Simulation summary

compound	symmetry	method	remark	average volume per atom [Å3/atom]	experiment
GdEuO2	R3m	MACE-MPA-0 (machine-learned potential)	-	20.3	-
HfTeO5	Pnma	SevenNet-l3i5 (machine-learned potential)	-	19.3	-
SnSi3O8	Pmmm	DFT-PBEsol	-	9.0	-
BaCdPbO4	I4mm	DFT-PBE	-	16.8	-
Ga2LuScO6	Cm	MACE-MPA-0 (machine-learned potential)	-	12.2	-
manganese(II) selenide	Fm-3m	DFT (LDA)	-	16.6	MnSe (P63mc): volume = 24.70 Å³/atom (diffraction)
CaC2-type lutetium dicarbide	I4/mmm	DFT-r2SCAN	-	12.7	-
ordered Si0.5Sn0.5	R-3m	PET-OMAD-S (machine-learned potential)	-	26.9	-
Ge2BiSbTe5	Cm	DFT-PBEsol	doubtful: the k-mesh, or the interpolation on it, may be too coarse	30.9	-
SrNbO3	P4/mbm	SevenNet-0 (machine-learned potential)	-	13.6	SrNbO3 (Pnma): volume = 13.07 Å³/atom (diffraction)
GeO2	Pa-3	MACE-MPA-0 (machine-learned potential)	-	9.0	GeO2 (P42/mnm): volume = 9.21 Å³/atom (diffraction)
SbO2F	P4_2/mmc	DFT-PBEsol	-	14.9	-
HfSnS4	P2/m	r²SCAN+D3(BJ)	-	22.8	-
wurtzite gallium(III) arsenide	-	SevenNet-0 (machine-learned potential)	-	23.8	GaAs (F-43m): volume = 22.59 Å³/atom (diffraction)
CaTaO3	R-3m	DFT-PBEsol	-	12.7	-
lanthanum tantalate	I-4m2	AM05	-	16.0	LaTaO4 (Cmc21): volume = 13.72 Å³/atom (diffraction)
MgNi2O4	I4_1/a	SevenNet-0 (machine-learned potential)	-	10.3	-
Na2ZnHgAs2	P-4m2	DFT-PBEsol	-	21.8	-
TiTaSi4	C2/m	MACE-MPA-0 (machine-learned potential)	-	14.5	-
rhombohedral lanthanum gallate	R-3c	MACE-MPA-0+D3(BJ) (machine-learned potential)	-	11.9	volume = 11.91 Å³/atom (diffraction)
silver gallium oxide	P3m1	DFT-PBE	-	14.0	AgGaO2 (Pna21): volume = 13.59 Å³/atom (293 K, diffraction)
wurtzite indium(III) phosphide	-	DFT-r2SCAN	-	25.8	InP (F-43m): volume = 25.27 Å³/atom (diffraction)
InGaAsN	Pmm2	DFT-PBE	-	19.9	-
tetragonal BTO	-	DFT-PBEsol	-	12.8	volume = 12.85 Å³/atom (diffraction)